Be5Zr (P6/mmm) by DFT-PBEsol => mean atomic volume 10 Å³ per atom
Al3NPAs (Imm2, #44), +0.5% [010] uniaxial strain by DFT (r2SCAN) => mean atomic volume 17 Å³ per atom
Hf4RhIn (P4/mmm, #123) by DFT (r2SCAN) => mean atomic volume 20 Å³ per atom
Ga3AlN3Sb (P3m1, #156) by DFT-PBEsol => mean atomic volume 15 Å³ per atom
ZrPtSe2Te2 (P3m1, #156), +1.5% [11-20] uniaxial strain by HSE06+D3(BJ) => mean atomic volume 24 Å³ per atom
KInCl3 (R3, #146), -0.5% (0001) biaxial strain by DFT (r2SCAN) => mean atomic volume 32 Å³ per atom
fluorite-type PtAl2 (Fm-3m, #225) by BEEF-vdW => mean atomic volume 18 Å³ per atom [experimental value: volume = 17.20 Å³/atom (diffraction)]
GaAlP2 (Pmm2, #25) by GFN1-xTB (tight binding) => mean atomic volume 22 Å³ per atom
SrLaYAg (P4mm, #99) by optPBE-vdW => mean atomic volume 33 Å³ per atom
gamma-Si3N4 (Fd-3m, #227) by DFT (r2SCAN) => mean atomic volume 8 Å³ per atom [experimental value: Si3N4 (P63/m): volume = 10.39 Å³/atom (150 K, diffraction)]
MAX-phase Ta2GaC, +2.4% (0001) biaxial strain by HISS+SOC => mean atomic volume 14 Å³ per atom
Be2Ge2PAs3 (C2, #5) by PBEsol+D3(BJ) => mean atomic volume 19 Å³ per atom
MgCdZn2O4 (I-4m2), +3% biaxial strain in the (001) plane by MACE-MPA-0 (machine-learned potential) => mean atomic volume 11 Å³ per atom
BaSr3Ag4Sb4 (C2/m, #12) by PET-OMat-S (machine-learned potential) => mean atomic volume 30 Å³ per atom
MgNb2Ni3 (P4/mmm, #123) by PET-OMAD-S (machine-learned potential) => mean atomic volume 14 Å³ per atom
ZnCuO2 (P4/mmm) by rVV10 => mean atomic volume 10 Å³ per atom